First-principles data

Q: What does DFT-r2SCAN give for CaO6SbSr2 (space group C2/m)?
A: The spin wave stiffness is 634 meV Å² and the exchange stiffness is 1.8 pJ/m.

Q: What does DFT-r2SCAN give for Au3Ca2Ga6 (space group P-62m)?
A: The quadrupole coupling size (Au) is 182 MHz and the highest NQR line (Au) is 95.5 MHz.

Q: What does DFT-r2SCAN give for Cu4IrZn (space group Cmmm)?
A: The field gradient Vzz (Ir) is -9.30 ×10²¹ V/m², the field gradient's asymmetry (Ir) is 0.21, the quadrupole coupling size (Ir) is 184 MHz and the highest NQR line (Ir) is 92.5 MHz.

Task: estimate the r²SCAN+rVV10 with HSE06 band edges result for P63mc InN(11-20) on P-4m2 AlInAs2(001) [zincblende (100)] (remark: this method missed its lab check).
Answer: valence offset (film less substrate) -0.85 eV and conduction offset (film less substrate) -1.56 eV

Task: estimate the G0W0 from r²SCAN result for Cu3LiS4Ti (space group P-43m) (at the r2SCAN geometry).
Answer: calculated band gap 2.68 eV
When Cu3LiS4Ti (P-43m) is measured, the band gap is 2.23 eV (powder, diffuse reflectance).

Q: What does DFT-r2SCAN give for GaLa5Zn2 (space group I4/mcm)?
A: The field gradient Vzz (Zn) is 2.73 ×10²¹ V/m², the field gradient's asymmetry (Zn) is 0.55, the quadrupole coupling size (Zn) is 8.05 MHz, the highest NQR line (Zn) is 2.30 MHz, the field gradient Vzz (Ga) is 3.14 ×10²¹ V/m² and the quadrupole coupling size (Ga) is 13.0 MHz.

Q: What does DFT-r2SCAN give for 197Au Mössbauer spectroscopy of AlAu6Sr (space group R-3m)?
A: The quadrupole splitting (Au) is -1.42 mm/s, the field gradient Vzz (Au) is -12.9 ×10²¹ V/m² and the field gradient's asymmetry (Au) is 0.44.

Task: estimate the DFT-r2SCAN result for Ir4MnW3 (space group I4/mmm).
Answer: field gradient Vzz (Ir) 1.43 ×10²¹ V/m² and field gradient's asymmetry (Ir) 0.85

Task: estimate the r²SCAN with HSE06 band edges result for a Mg substitutional on In in InO3Sc (space group R-3) (in the growth regime where the defect forms most readily) (remark: further charges may be stable).
Answer: formation energy with Fermi level in mid gap 0.48 eV

Task: estimate the DFT-HSE06 result for BO5Sr3 (space group I4/mcm).
Answer: sizes of the largest moments within atomic spheres (O) 0.30 μB

Q: What does r²SCAN with HSE06's shift give for melt-quenched amorphous Se-Sb-S (17 at.% Sb and 10 at.% S, balance Se)?
A: The calculated Tauc gap is 1.544 eV and the refractive index at 1550 nm is 2.746.

Q: What does r²SCAN+rVV10 give for tetragonal MgF2 (100) grown on trigonal GeO2 (10-11)?
A: The work of separation is 0.79 J/m² and the interface dipole is 0.63 eV.

Task: estimate the DFT-r2SCAN result for Mg2PtZn (space group I-4m2).
Answer: field gradient Vzz (Pt) -13.4 ×10²¹ V/m² and field gradient's asymmetry (Pt) 0.00

Task: estimate the DFT-r2SCAN result for 197Au Mössbauer spectroscopy of Au3Mg2Zr3 (space group P63/mcm).
Answer: quadrupole splitting (Au) 0.95 mm/s, field gradient Vzz (Au) 8.25 ×10²¹ V/m² and field gradient's asymmetry (Au) 0.72

Q: What does r²SCAN with HSE06 band edges give for Nb on Zr's site in ZnZrNb2O8 (space group P2) (in the growth that favours it most)?
A: The formation energy with Fermi level in mid gap is -1.24 eV.

Task: estimate the DFT-r2SCAN result for Cu3Pd2Pt2 (space group C2/m).
Answer: field gradient's asymmetry (Pd) 0.05, field gradient Vzz (Pt) 0.94 ×10²¹ V/m² and field gradient's asymmetry (Pt) 0.97

Task: estimate the DD-RSH-CAM result for interstitial H in Hf3TiO8 (space group P-1).
Answer: transition level above valence band (+1/0) 3.96 eV, transition level below conduction band (+1/0) 2.02 eV, transition level above valence band (0/-1) 5.68 eV and transition level below conduction band (0/-1) 0.30 eV

Q: What does DFT-r2SCAN give for 193Ir Mössbauer spectroscopy of IrMn4Nb (space group F-43m)?
A: The quadrupole splitting (Ir) is -0.41 mm/s, the field gradient Vzz (Ir) is -2.65 ×10²¹ V/m² and the field gradient's asymmetry (Ir) is 0.00.

Task: estimate the r²SCAN+U result for EuS3Zr (space group Pnma).
Answer: Curie Weiss temperature 8.0 K

Q: What does HSE06 + spin-orbit coupling give for ferroselite (FeSe2)?
A: The undoped Seebeck coefficient with scattering by density of states (900 K) is 380 μV/K.

Q: What does DFT-r2SCAN give for 189Os Mössbauer spectroscopy of Ge2Os2Th (space group I4/mmm)?
A: The quadrupole coupling (Os) is 3.96 mm/s, the field gradient Vzz (Os) is 5.55 ×10²¹ V/m² and the field gradient's asymmetry (Os) is 0.00.

Task: estimate the DFT-r2SCAN result for Na3In3IrO8 (space group R-3m).
Answer: sizes of spin moments (with spin-orbit coupling, Ir) 0.03 μB and net spin moment (with spin-orbit coupling) 0.07 μB per formula unit

Q: What does HSE06 + spin-orbit coupling give for hole carriers in O24P6PbTi4 (space group R-3)?
A: The Seebeck coefficient at 300 K (doping 1e+18 per cm³) is 598 μV/K, the Seebeck coefficient at 300 K (doping 1e+19 per cm³) is 401 μV/K and the Seebeck coefficient at 300 K (doping 1e+20 per cm³) is 212 μV/K.

Q: What does DD-RSH-CAM give for Zr on Y's site in YCuTe2 (space group P3m1)?
A: The transition level above valence band (+1/0) is 0.64 eV and the transition level below conduction band (+1/0) is 0.56 eV.

Task: estimate the r²SCAN + spin-orbit coupling result for Fe3MoSc2 (space group P63/mmc).
Answer: magnetic anisotropy constant -0.065 MJ/m³ and magnetic anisotropy energy -0.012 meV per magnetic atom

Task: estimate the DFT-r2SCAN result for AuPd2V (space group Cmcm).
Answer: field gradient Vzz (Au) 7.62 ×10²¹ V/m², field gradient's asymmetry (Au) 0.46, quadrupole coupling size (Au) 101 MHz and highest NQR line (Au) 52.1 MHz

Task: estimate the r²SCAN + spin-orbit coupling result for B2CoFe4P (space group I4/mcm).
Answer: orbital moments (spins along c, Fe) 0.048 μB, orbital moments (spins along c, B) -0.001 μB, orbital moments (spins along c, P) -0.003 μB and orbital moments (spins along a, Fe) 0.040 μB

Q: What does DFT-r2SCAN give for IrLaRhSi2 (space group I-4m2)?
A: The field gradient Vzz (Ir) is -7.59 ×10²¹ V/m², the field gradient's asymmetry (Ir) is 0.00, the quadrupole coupling size (Ir) is 150 MHz and the highest NQR line (Ir) is 74.9 MHz.

Task: estimate the DFT-HSE06 result for an Al–La defect pair (Al_{Si}–La_{Hf}) in HfO4Si (space group I41/amd) (remark: Al_Si–La_Hf can rearrange into a lower defect).
Answer: transition level above valence band (0/-1) 0.67 eV and transition level below conduction band (0/-1) 6.57 eV

Task: estimate the DFT-r2SCAN result for 189Os Mössbauer spectroscopy of GeOsSc (space group P-62m).
Answer: quadrupole coupling (Os) 16.65 mm/s, field gradient Vzz (Os) 23.4 ×10²¹ V/m² and field gradient's asymmetry (Os) 0.33

Q: What does DFT-HSE06 give for a Cr substitutional on Zn in stannite-type CuInSe4Zn2?
A: The transition level above valence band (+1/0) is 0.07 eV and the transition level below conduction band (+1/0) is 1.36 eV.

Task: estimate the r²SCAN+rVV10 with HSE06 band edges result for I4mm Pb2ZrTiO6(100) [perovskite (110)] on Fd-3m Si(100) (remark: this method missed its lab check).
Answer: conduction offset (film less substrate) -0.20 eV